With r2SCAN, we obtain for RuErO$_{4}$ in P-1, #2 a ρ of 7.85 g/cm^3 and a ΔE vs. competing phases of -35 meV/atom. Calculations on Sr2Hf3S8 in C2/m with r2SCAN+rVV10 yield a B$_{0}$ of 59 GPa. With r2SCAN, we obtain for Bi$_{3}$Ag$_{5}$Sr in P6mm, #183 an enthalpy of formation of -0.1 eV atom⁻¹. With r2SCAN, we obtain for K$_{3}$OsNb$_{2}$O$_{12}$B$_{2}$ in Ima2, #46 an enthalpy of formation of -2.4 eV atom⁻¹. Calculations on VMnLiO$_{4}$ in Pnma, #62 with r2SCAN+U+rVV10 yield a ρ of 3.70 g/cm^3. With r2SCAN+U, we obtain for Fe$_{4}$NiZnO$_{8}$ in F-43m, #216 an atomic volume of 11 Å³/atom. With r2SCAN+rVV10, we obtain for AlSiSe in R-3m, #166 a B$_{0}$ of 39 GPa. With r2SCAN, we obtain for Ir4CuIn4 in Imm2 an enthalpy of formation of 0.0 eV atom⁻¹. Calculations on Pt$_{4}$Ge$_{5}$ in Pmn2$_{1}$, #31 with r2SCAN yield a magnetic moment of 0.0 Bohr magnetons per atom. With HSE06, we obtain for IrKO$_{4}$ in I4$_{1}$/amd, #141 a magnetic moment of 0.0 Bohr magnetons per atom. With r2SCAN, we obtain for MnNdSbO in P4/nmm, #129 a ρ of 6.68 g/cm^3 and a ΔE vs. competing phases of -85 meV/atom. With r2SCAN, we obtain for Ge$_{2}$MoN$_{4}$ in P6$_{3}$, #173 a magnetic moment of 0.0 Bohr magnetons per atom. Calculations on Mn$_{2}$MgLi$_{5}$N$_{3}$S in Pc, #7 with r2SCAN yield a ρ of 2.90 g/cm^3, a ΔE vs. competing phases of 91 meV/atom and a cohesive energy of 3.56 eV atom⁻¹. Calculations on the (2-30) surface of MgBeAl4Si2N8 in P1 with r2SCAN (remark: may be polar) yield an E$_{surf}$ of 2.2 J/m^2. With HSE06, we obtain for RhPS in Pca2$_{1}$, #29 a calculated E$_{g}$ (direct) of 2.52 eV. With r2SCAN, we obtain for ZrCoPd2 in Pbcm a calculated electronic band gap of 0.0 eV. With r2SCAN+rVV10, we obtain for PdNi$_{2}$Fe$_{2}$As$_{4}$ in P2$_{1}$/m, #11 a ρ of 8.17 g/cm^3, a ΔE vs. competing phases of 89 meV/atom, a cohesive energy of 4.22 eV atom⁻¹ and a density of states at the Fermi level of 0.47 per eV per atom. With r2SCAN, we obtain for HfSr$_{4}$SiO$_{8}$ in Cmmm, #65 a shear modulus μ of 83 GPa and a tensile modulus of 209 GPa. With r2SCAN+rVV10, we obtain for BeSnBi2 in P3m1 a ρ of 7.93 g/cm^3, a ΔE vs. competing phases of 97 meV/atom, a cohesive energy of 3.01 eV atom⁻¹ and a density of states at the Fermi level of 0.14 per eV per atom. Calculations on V$_{3}$Mg$_{5}$O$_{8}$ in Cmcm, #63 with r2SCAN+U yield a magnetic moment of 0.0 Bohr magnetons per atom. With r2SCAN, we obtain for SrRuO4 in P21/c a magnetic moment of 0.0 Bohr magnetons per atom. With HSE06, we obtain for V$_{2}$RuO$_{5}$ in C2/c, #15 an atomic volume of 10 Å³/atom. Calculations on Ga$_{3}$Fe$_{2}$Mn$_{4}$ in P-3m1, #164 with r2SCAN yield a shear modulus μ of 45 GPa and a tensile modulus of 118 GPa. Calculations on Cu$_{2}$Ni$_{6}$Co$_{2}$H$_{5}$ in P-3m1, #164 with PBEsol yield a ρ of 8.62 g/cm^3, a ΔE vs. competing phases of 41 meV/atom and a density of states at the Fermi level of 0.59 per eV per atom. With r2SCAN+rVV10, we obtain for BaGe$_{2}$NbN$_{5}$ in R3m, #160 a magnetic moment of 0.0 Bohr magnetons per atom. With HSE06, we obtain for Rb3ZnSbSe in R3m a calculated electronic band gap of 1.4 eV. Calculations on Al$_{2}$MgB$_{28}$ in P1, #1 with r2SCAN yield a magnetic moment of 0.0 Bohr magnetons per atom. Calculations on Pt$_{6}$PdFe in Fm-3m, #225 with r2SCAN yield a ρ of 18.52 g/cm^3, a ΔE vs. competing phases of 31 meV/atom, a cohesive energy of 5.51 eV atom⁻¹ and a density of states at the Fermi level of 1.09 per eV per atom. Calculations on Sn in I4/mmm, #139 (treated as non-magnetic) with r2SCAN yield an atomic volume of 31 Å³/atom. Experiment gives Sn (I41/amd) a volume of 27.05 Å³/atom (diffraction). Calculations on FeMnB$_{2}$ in Amm2, #38 with r2SCAN yield an enthalpy of formation of -0.4 eV atom⁻¹. Calculations on MoZr$_{3}$N$_{6}$ in Cmcm, #63 with r2SCAN yield a magnetic moment of 0.0 Bohr magnetons per atom. With r2SCAN, we obtain for SrZnGa2S5 in P21 an enthalpy of formation of -1.2 eV atom⁻¹.